* monoclinic ZnHg<sub>2</sub>MgCd<sub>2</sub>S<sub>6</sub> [Cm], -2% biaxial strain in the (001) plane: PET-OMAD-S (machine-learned potential) volume 23.1 Å³/atom
* orthorhombic GaAuLa [Imm2]: r2SCAN+SOC volume 23.1 Å³/atom
* orthorhombic Ni<sub>2</sub>TaB<sub>4</sub> [Immm]: r2SCAN volume 8.6 Å³/atom
* Ni5AuSn6 [R-3]: PBEsol volume 17.6 Å³/atom
* tetragonal MgAs<sub>2</sub> [I4<sub>1</sub>22]: PBEsol volume 23.7 Å³/atom
* Cu2ZnSnSe4 [I-42m], -2.4% uniaxial strain along [110]: PET-OMAD-S (machine-learned potential) volume 22.4 Å³/atom [experiment: unstrained Cu2ZnSnSe4 (I-42m): volume = 22.93 Å³/atom (diffraction)]
* rhombohedral ytterbium oxychloride [R-3m], at 2 GPa: rVV10 volume 18.0 Å³/atom
* Mn2B [I4/mcm]: MS1 volume 8.5 Å³/atom [experiment: volume = 9.29 Å³/atom (diffraction)]
* monoclinic Sc<sub>4</sub>TeSe<sub>5</sub> [C2]: HSE06 volume 25.2 Å³/atom
* trigonal Cd<sub>4</sub>SSe<sub>2</sub>Te [P3m1]: r2SCAN volume 29.5 Å³/atom
* SrNiTeO6 [P312], +1.2% biaxial strain in the (0001) plane: r2SCAN volume 13.4 Å³/atom
* monoclinic SnZn<sub>2</sub>Se<sub>3</sub>S [Cm]: r2SCAN volume 25.0 Å³/atom